DFT results

compound & symmetry & system & method & remark & result & measured \\
\hline
Sr2SnTiO6 & P4/mmm & - & AM05 & doubtful & m$_e$* 0.64 m_e & - \\
GaAlO$_3$ & Cm, No. 8 & - & DFT-PBE & - & distance from gallium to the closest atom in its first coordination shell 1.838 Å; longest Ga bond length in the first coordination shell 2.112 Å & - \\
NaCl-type hafnium carbide & - & - & MACE-MPA-0 (machine-learned potential) & - & mean atomic volume 12.6 Å³/atom & - \\
Y$_2$InGaO$_6$ & P$\bar{6}$m2, No. 187 & at 3 GPa & HSE06@PBE & - & theoretical bandgap 3.79 eV & - \\
Br2 In1 P2 V1 & P$\bar{6}$m2, no. 187 & (0001) plane strained biaxially by -0.5% & DFT (LDA) & - & theoretical bandgap 0.00 eV & - \\
ordered Cd$_{0.5}$Hg$_{0.5}$Te & P$\bar{4}$m2, No. 115 & - & DFT (r2SCAN) & doubtful: it includes the strain energy of another functional's geometry & enthalpy of formation -0.37 eV per atom & - \\
cubic STO & - & biaxially strained by -1% in the (001) plane & GW (G0W0@PBE) & - & theoretical bandgap 3.21 eV & unstrained SrTiO3 (perovskite, Pm-3m): band gap 3.25 eV (ellipsometry) \\
Si$_2$GeO$_6$ & C2, No. 5 & biaxially strained by -3% in the (001) plane & vdW-DF2 & doubtful & harmonic average of the effective mass of holes over crystal directions 2.598 m_e & - \\
BAlPSb & P3m1, No. 156 & at 4 GPa & DFT-PBE & - & mean atomic volume 19.0 Å³/atom & - \\
GaTe & - & sheet & DFT-PBE & - & VBM depth below vacuum 5.30 eV & - \\
Mg$_2$NCl (magnesium nitride chloride) & R$\bar{3}$m, No. 166 & sheared by +4.5% between the [11$\bar{2}$0] and [1$\bar{1}$00] axes & DFT-PBEsol & - & m$_e$* 0.24 m_e & - \\
Li$_2$PbNBi & P4mm, No. 99 & - & DFT-PBE & - & D(E) averaged from about 0.2 eV below to about 0.2 eV above E$_F$ 0.111 states/eV per atom & - \\
Sb$_2$STe$_2$ & - & atomically thin sheet & DFT (r2SCAN) & doubtful & VBM depth below vacuum 5.81 eV & - \\
MnPdCoCu$_5$ & Pmm2, No. 25 & - & DFT-PBEsol & - & enthalpy of formation 0.06 eV per atom & - \\
Ca$_2$ZrTiO$_6$ & I4/m, No. 87 & - & DFT-PBE & - & mean atomic volume 12.4 Å³/atom & - \\
FeAu$_2$Ni & P4/mmm, No. 123 & - & MACE-MPA-0 (machine-learned potential) & not the ground state & bulk modulus B$_0$ 155 GPa & - \\